Computed values

| formula | symmetry | case | measured | theory | result |
|---|---|---|---|---|---|
| stishovite (SiO2) | P42/mnm | - | C44 = 252 GPa (stishovite (rutile structure), 298 K), Poisson's ratio = 0.217 (stishovite), longitudinal speed of sound = 11.7 km/s (stishovite, 298 K, isotropic average from elastic moduli), transverse speed of sound = 7.36 km/s (stishovite, 298 K, isotropic average from elastic moduli), Debye temperature = 1217 K (stishovite, from elastic constants, from room-temperature mean sound velocity) | PET-MAD-S 1.6 (machine-learned potential) | C44 256.1 GPa; ν_VRH 0.195; polycrystalline longitudinal sound velocity 11.70 km s⁻¹; v_t (polycrystal) 7.205 km s⁻¹; Θ_D (elastic) 1194 K |
| Pd2NCl | P-4m2 | - | - | PET-OMat-S (machine-learned potential) | C44 2.15 GPa; ν_VRH 0.434; polycrystalline longitudinal sound velocity 4.049 km s⁻¹; v_t (polycrystal) 1.380 km s⁻¹; Θ_D (elastic) 186.0 K |
| Cd2ZnSTe2 | P3m1 | - | - | Stillinger-Weber (force field) | C44 22.44 GPa; ν_VRH 0.315; polycrystalline longitudinal sound velocity 3.793 km s⁻¹; v_t (polycrystal) 1.974 km s⁻¹; Θ_D (elastic) 215.4 K |
| Ag | Fm-3m | - | C44 = 46.1 GPa | PBE | C44 46.19 GPa |
| fcc Pt | - | - | C44 = 76.5 GPa (single crystal, 300 K), Poisson's ratio = 0.39, longitudinal speed of sound = 3.96 km/s (298 K), transverse speed of sound = 1690 m/s, or 1.69 km/s (fcc), Debye temperature = 234 K (bulk value, not surface) | PBE | C44 65.84 GPa; ν_VRH 0.396; polycrystalline longitudinal sound velocity 3.963 km s⁻¹; v_t (polycrystal) 1.647 km s⁻¹; Θ_D (elastic) 222.1 K |
| Al2SeS | P3m1 | - | - | MACE-MPA-0+D3(BJ) (machine-learned potential) | C44 3.06 GPa |
| Sn2GeSi | P3m1 | - | - | GFN1-xTB (tight binding) | C44 17.54 GPa; ν_VRH 0.353; hardness (Vickers, empirical estimate) 3.216 GPa; polycrystalline longitudinal sound velocity 4.319 km s⁻¹; v_t (polycrystal) 2.060 km s⁻¹; Θ_D (elastic) 227.3 K |
| Ti2NbN3 | I4/mmm | - | - | PET-OMAD-S (machine-learned potential) | C44 103.1 GPa; ν_VRH 0.263; polycrystalline longitudinal sound velocity 8.307 km s⁻¹; v_t (polycrystal) 4.709 km s⁻¹; Θ_D (elastic) 730.0 K |
| Mg4ZnO5 | R-3m | - | - | SevenNet-l3i5 (machine-learned potential) | C44 73.06 GPa; ν_VRH 0.253; polycrystalline longitudinal sound velocity 7.924 km s⁻¹; v_t (polycrystal) 4.554 km s⁻¹; Θ_D (elastic) 704.8 K |
| CsPbI3 | Pm-3m | on the lattice of CsPbBr3 | - | PBEsol | C44 3.85 GPa; ν_VRH 0.356 |
| ZrCu | Pm-3m | - | ZrCu (amorphous): Poisson's ratio = 0.36 (metallic glass), transverse speed of sound = 1.98 km/s (ultrasonic velocity), Debye temperature = 231 K | r²SCAN+rVV10 | C44 42.62 GPa; ν_VRH 0.399; polycrystalline longitudinal sound velocity 4.725 km s⁻¹; v_t (polycrystal) 1.936 km s⁻¹; Θ_D (elastic) 253.4 K |
| rock-salt NbC | Fm-3m | - | C44 = 150 GPa (rock salt, single crystal), Poisson's ratio = 0.22 (experiment of Brown et al. 1966), Debye temperature = 761 K (NaCl type, calorimetric) | PBEsol | C44 174.9 GPa; ν_VRH 0.225; polycrystalline longitudinal sound velocity 8.778 km s⁻¹; v_t (polycrystal) 5.229 km s⁻¹; Θ_D (elastic) 775.5 K |